DFT results

| compound | symmetry | case | method | remark | result | expt. |
|---|---|---|---|---|---|---|
| AlGa2P3 | Cm, monoclinic | - | MACE-MPA-0 (machine-learned potential) | - | energy relative to the Cmc21 ordering with 44% unlike pairs -0.696 meV per atom | - |
| half-Heusler MnPtSn | F-43m, cubic | - | PW91 | - | calculated bandgap 0.0 eV | - |
| OZn | P42/mmc, tetragonal | - | DFT-PBE | - | volume 12 Å³ per atom | OZn (P63mc): volume 11.90 Å³/atom (293 K, diffraction) |
| O3Sn2Zn | - | isolated sheet, isotropic in-plane strain of +4% | DFT-r2SCAN | doubtful: it relaxed to a cell whose proportions differ from the given one's by over 8% | calculated direct band gap 2.519 eV | - |
| ordered Mg0.6Cd0.4O | Immm, orthorhombic | (001) plane strained biaxially by +2% | DFT-PBEsol | - | longest Cd–neighbour distance in the first coordination sphere 2.392 angstrom; strain perpendicular to the (001) plane -1.400 % | - |
| Li2NbO6Ta | R3, rhombohedral | uniaxially strained by +2.4% along [11-20] | HSE06@PBE | - | calculated direct band gap 5.414 eV | - |
| ordered Ba0.5Sr0.5Si2 | P2/m, monoclinic | (010) plane strained biaxially by +0.75% | PET-MAD-S 1.6 (machine-learned potential) | - | total energy per atom referenced to zero strain 0.823 meV per atom; average in-plane stress (σxx + σyy)/2 (tensile > 0) 0.700 GPa | - |
| C3Y2 | I-43d, cubic | (001) plane strained biaxially by +2.25% | LAK | - | near-Fermi-level density of states (DOS, window half-width ≈ 0.4 eV) 0.318 states/eV per atom | - |